Simulation summary

According to r²SCAN+rVV10, WAsI [Pm] has a calculated band-gap energy of 0.00 eV.
At the PBEsol level, spinel CdY2Se4 [Fd-3m, #227] shows an electron effective mass of 0.14 m_0.
At the PBE level, Ge3 O8 Si1 [P2, #3] (+4.5% uniaxial deformation along [100], cell otherwise fixed) (remark: without LO-TO splitting) shows an ω_max(Γ) of 734 1/cm.
According to PBE+D3, double perovskite Cs2CuBiCl6 (2 GPa) has an electron effective mass of 0.38 m_0.
In the lab, unstrained As1 Cu1 Si1 Zr1 (P4/nmm) shows a = 3.674, c = 9.571 Å. At the r²SCAN level, As1 Cu1 Si1 Zr1 [P4/nmm, #129] (-1% (001) biaxial strain) shows an a-axis lattice constant of 3.614 angstrom, a unit cell dimension c of 9.808 angstrom, a mass density of 6.682 g/cm³, an avg. NN distance rNN of 2.576 angstrom, a d_min(Cu–first shell) of 2.499 angstrom and a longest Cu–X distance (X = first-shell neighbor) of 2.556 angstrom.
According to MEAM (force field), Fe3 Mn1 [C2/m, #12] has a bulk modulus B0 of 159 GPa.
According to PET-MAD-S 1.6 (machine-learned potential), As2 Ga1 In1 [P3m1, #156] has a cell volume per atom of 25.7 Å³/atom.
According to PBE, Si3 Sn1 [Fmm2, #42] (+1.5% (010) biaxial strain) (remark: without LO-TO splitting) has an ω_max(Γ) of 455 1/cm.
According to LDA+U, Pb2ZrTiO6 [Imm2] (remark: without LO-TO splitting) has an ω_max(Γ) of 826 1/cm.
At the HSE06@PBE level, Ag1 Cs3 O1 [P63/mmc, #194] (-1% (10-10) biaxial strain) shows a calculated minimum direct energy gap of 2.585 eV.
At the SevenNet-0 (machine-learned potential) level, Rb4GeS4 [P-43m] shows a bulk modulus B0 of 10 GPa.
At the r²SCAN+rVV10 level, TaNbC2 [R-3m] (remark: doubtful: it includes the strain energy of another functional's geometry) shows a formation energy of -0.72 eV atom⁻¹.
At the Stillinger-Weber (force field) level, S1 Se1 Zn2 [P3m1, #156] (+2% (11-20) biaxial strain) shows a cell volume per atom of 21.8 Å³/atom.
According to LDA, Co2 Mn1 Ru1 Sn2 [P-3m1, #164] (keeping the MnRuCo2Ge2 lattice) has an average DOS within approximately ±0.2 eV of the Fermi level of 0.440 states/eV per atom, a spin polarization near EF of 53.38 % and a maximum site-projected spin moment of 2.949 μB.
According to PET-OMat-S (machine-learned potential), Co3 Mn1 [Pm-3m, #221] (keeping the IrCo3 lattice) has a lowest Γ-point phonon frequency excluding acoustic modes (imaginary reported as negative) of 158.5 1/cm.
Measurements on PtS2 (P-3m1) find a volume of 18.26 Å³/atom (diffraction). According to LDA, platinum disulphide [P-3m1, #164] has a cell volume per atom of 16.4 Å³/atom.